compound  space group  case  functional  remark  largest atomic spin magnetic moment [μB]  experiment
rhombohedral CoAg2Cu(11-20)  R3m, No. 160  thickness t = 5.4 Å  r2SCAN  -  2.078  -
cubic Cs2NaTiF6(110)  Fm-3m, No. 225  thickness t = 9.3 Å  HISS  -  0.782  -
orthorhombic TiVO4  Pca2_1, No. 29  -  mBEEF  -  1.049  -
cubic K2NaUCl6  Fm-3m, No. 225  -  OFR2  -  2.855  -
cubic LuF3  Pm-3m, No. 221  neutral V_{F}, 32 atoms per supercell  DD-r2SCANH  doubtful: the result may have an error that comes from the set-up or the analysis  0.046  -
H4MnSOCl2  C2  -  HSE06  -  4.221  -
monoclinic Pb3TiO5  P2_1, No. 4  Al_{Pb} (site 2 of 3), substituted fraction x = 1/12  HSE06  doubtful: the result may have an error that comes from the set-up or the analysis  0.094  -
cubic Ni2SiO4  Fd-3m, No. 227  -  rSCAN  -  1.659  Ni2SiO4 (Pnma): ordered moment = 2.03 μB (for Ni, 2 K, neutron powder diffraction)
monoclinic CaGa4O7  C2/c, No. 15  Mo_{Ca}, substituted fraction x = 1/4  r2SCAN  doubtful  2.565  -
Li2MoOF5  Cm  neutral Mo-on-Li antisite, 27-atom cell  r2SCAN+rVV10  doubtful: differences from other cells or methods may come from unequal k-meshes, smearings or other settings  1.692  -
cubic CuCr2O4  Fd-3m, No. 227  -  HSE06  doubtful  2.867  CuCr2O4 (Fddd): ordered moment = 2.61 μB (for Cr, 2 K, neutron powder diffraction)
cubic CuGa5O8  F-43m, No. 216  -  HSE06  -  0.000  -
trigonal In8Al15GeAs20Sb4  P3m1, No. 156  -  PBEsol  doubtful: the moment doesn't fit the electron count, so bands are partly filled on this k-mesh  0.108  -
tetragonal Fe5Co3Pd2(101)  P4/mmm, No. 123  thickness t = 10.8 Å  r2SCAN  doubtful: the result may have an error that comes from the set-up or the analysis  3.364  -
cotunnite-type MnF2  Pnma, No. 62  -  LDA  not the ground state  4.466  MnF2 (P42/mnm): ordered moment = 5.04 μB (for Mn, the spin part alone, by magnetic x-ray diffraction)
Cs2RbMnO4  Imm2  -  HISS  -  1.706  -